Computed values

Compound  Space group  measured  Functional  Remark  Result
Ca2BN2  I4/mmm  -  DFT (r2SCAN)  -  largest atomic moment 0.08 μB; magnetisation 0.13 T; size of the spin polarisation at Fermi level 20 %; lead of parallel spins over the best other order 21.6 meV per magnetic atom
CrNbN<sub>2</sub>  P6<sub>3</sub>/mmc  -  DFT (r2SCAN)  -  largest atomic moment 2.35 μB; magnetisation 0.00 T; lead of parallel spins over the best other order -29 meV per magnetic atom
double perovskite Ba2CoMoO6  -  ordered moment 2 μB (for Co, 4 K, neutron diffraction)  r²SCAN+U  -  largest atomic moment 2.64 μB; magnetisation 0.00 T; lead of parallel spins over the best other order -9 meV per magnetic atom
LiMnSe2  P3m1  -  DFT (r2SCAN)  -  largest atomic moment 3.91 μB; magnetisation 0.49 T; size of the spin polarisation at Fermi level 100 %; lead of parallel spins over the best other order 28 meV per magnetic atom
ZnCrMoO<sub>4</sub>  Imma  -  r²SCAN+U  -  largest atomic moment 2.45 μB; magnetisation 0.00 T; lead of parallel spins over the best other order -131 meV per magnetic atom
NaNiF<sub>3</sub>  Pm-3m  NaNiF3 (orthorhombic, Pnma): ordered moment 2 μB (for Ni, 4.2 K); NaNiF3 (phase not stated): saturation moment per atom 0.0118 μB (in a saturating field, 77 K, weak ferromagnetic moment of canted antiferromagnet)  r²SCAN+U  -  largest atomic moment 1.72 μB; magnetisation 0.00 T; lead of parallel spins over the best other order -84 meV per magnetic atom
La<sub>2</sub>H<sub>3</sub>  P-3m1  -  r²SCAN+rVV10  -  largest atomic moment 0.09 μB; magnetisation 0.12 T; size of the spin polarisation at Fermi level 10 %
La2URu3  P63/mmc  -  DFT (r2SCAN)  the magnetic order is undecided  largest atomic moment 0.36 μB; magnetisation 0.03 T; size of the spin polarisation at Fermi level 24 %; lead of parallel spins over the best other order -0.1 meV per magnetic atom
Li<sub>3</sub>MnOF<sub>3</sub>  Pmmn  -  r²SCAN+U  -  largest atomic moment 4.07 μB; magnetisation 0.00 T; lead of parallel spins over the best other order -88 meV per magnetic atom
Ti<sub>5</sub>CoGa<sub>4</sub>  P4/mmm  -  DFT (r2SCAN)  -  largest atomic moment 1.18 μB; magnetisation 0.07 T; size of the spin polarisation at Fermi level 3 %; lead of parallel spins over the best other order 0.0 meV per magnetic atom
CrSnO<sub>2</sub>F  P4mm  -  r²SCAN+rVV10  -  largest atomic moment 2.34 μB; magnetisation 0.00 T; lead of parallel spins over the best other order -20 meV per magnetic atom
Rh<sub>2</sub>Pd<sub>4</sub>H  P-3m1  -  DFT (r2SCAN)  the magnetic order is undecided  largest atomic moment 0.76 μB; magnetisation 0.43 T; size of the spin polarisation at Fermi level 27 %; lead of parallel spins over the best other order 3.2 meV per magnetic atom
delafossite AgCrO2  R-3m  -  r²SCAN+U  -  largest atomic moment 2.47 μB; magnetisation 0.00 T; lead of parallel spins over the best other order -4 meV per magnetic atom
antiperovskite Co<sub>3</sub>PdN  -  Co3PdN (Pm-3m): ordered moment 1.2 μB (film, for Co, magnetometry)  DFT (r2SCAN)  -  largest atomic moment 1.74 μB; magnetisation 1.21 T; size of the spin polarisation at Fermi level 82 %; lead of parallel spins over the best other order 91 meV per magnetic atom
MnS  P63/mmc  MnS (α, Fm-3m): ordered moment 5 μB (for Mn, 4.2 K)  DFT (r2SCAN)  -  largest atomic moment 4.24 μB; magnetisation 0.00 T; lead of parallel spins over the best other order -221 meV per magnetic atom
Li<sub>3</sub>UO<sub>4</sub>  I4/mmm  -  DFT (r2SCAN)  -  largest atomic moment 0.83 μB; magnetisation 0.00 T; lead of parallel spins over the best other order -5 meV per magnetic atom